Calculated properties

EuIr2Pb2 (P4/nmm) by PBE+U => E_f -0.04 eV/atom
rhombohedral In4GaP2Sb3 (#160) by PBE+D3(BJ) => E_f -0.07 eV/atom
CdCl2-type NiCl2 by LDA => E_f -0.76 eV/atom; vs lab value: formation enthalpy = -305.33 kJ/mol (298.15 K)
trigonal Ta2NbN3 (#156) by PBEsol => E_f -0.92 eV/atom
beta-HGaO2 (#31) by LDA (remark: doubtful: it includes the strain energy of another functional's geometry) => E_f -1.88 eV/atom; vs lab value: HGaO2 (Pnma): formation enthalpy = -705.1 kJ/mol (powder, from solubility measurements and heat-capacity entropy)
rhombohedral TaS2 (#166) by LDA (remark: doubtful: it includes the strain energy of another functional's geometry) => E_f -1.20 eV/atom; vs lab value: TaS2 (hexagonal): formation enthalpy = -354 kJ/mol (298 K)
orthorhombic LiSbTe2 (#74) by PET-OMat-S (machine-learned potential) => E_f -0.42 eV/atom
tetragonal Cs2RbF3 (#139) by r²SCAN+D4+SOC (remark: doubtful: it includes the strain energy of another functional's geometry) => E_f -2.87 eV/atom
rhombohedral ScAlGeO (#166) by MACE-MPA-0 (machine-learned potential) (remark: doubtful: it relaxed to a cell whose proportions differ from the given one's by over 8%) => E_f -1.52 eV/atom
hexagonal TaWSe2Te2 (#187) by PBE (remark: doubtful: it includes the strain energy of another functional's geometry) => E_f -0.41 eV/atom
Ni4AuAgSn4 (Pm) by LDA => E_f -0.24 eV/atom
trigonal VNbCN (#156) by PET-OMAD-S (machine-learned potential) => E_f -0.79 eV/atom
Ag3SI (R3) by r²SCAN+D4 => E_f -0.26 eV/atom
hexagonal BP (#187) by LDA (remark: doubtful: it includes the strain energy of another functional's geometry) => E_f 0.02 eV/atom; vs lab value: BP (cubic, F-43m): formation enthalpy = -115.5 kJ/mol (298 K)
ZrSiC2 (P63mc) by PBEsol => E_f 0.02 eV/atom
tetragonal ordered InAs0.5P0.5 (#115) by PBE => E_f -0.23 eV/atom
orthorhombic Sb3B5N8 (#25) by r²SCAN+rVV10 (remark: doubtful: it includes the strain energy of another functional's geometry) => E_f 0.01 eV/atom
α-Sr3P2O8 (R-3m) by PBEsol => E_f -2.99 eV/atom; vs lab value: formation enthalpy = -985.4 kcal/mol (298 K)
rhombohedral CuIn (#166) by PBE+SOC => E_f 0.22 eV/atom
monoclinic PbSi5N8 (#6) by r2SCAN (remark: doubtful: it includes the strain energy of another functional's geometry) => E_f -0.78 eV/atom
orthorhombic BiGaS2Te (#44) by PBEsol => E_f -0.25 eV/atom
tetragonal LaCrBC (#76) by PBE => E_f -0.02 eV/atom
L12 Pt3Ag by PBEsol => E_f 0.03 eV/atom
tetragonal NaCsSe (#129) by r²SCAN+rVV10 => E_f -0.99 eV/atom
orthorhombic Hf2TiWSi8 (#21) by PBEsol (remark: doubtful: it includes the strain energy of another functional's geometry) => E_f -0.54 eV/atom
orthorhombic ordered Sn0.1Si0.4Ge0.5 (#44) by PBEsol => E_f 0.05 eV/atom
monoclinic GeTi2O6 (#5) by PBEsol (remark: doubtful: it includes the strain energy of another functional's geometry) => E_f -2.52 eV/atom
monoclinic CaLuAl4Ge4 (#10) by SevenNet-0 (machine-learned potential) => E_f -0.39 eV/atom
Ni3FeGaGe3 (Pmc21) by PBE => E_f -0.26 eV/atom
rhombohedral Cd2SnGeO6 (#146) by PBE => E_f -1.42 eV/atom
tetragonal BaRu2P2 (#139) by RPBE => E_f -0.92 eV/atom
monoclinic Pt2Bi3As (#4) by PBEsol => E_f -0.26 eV/atom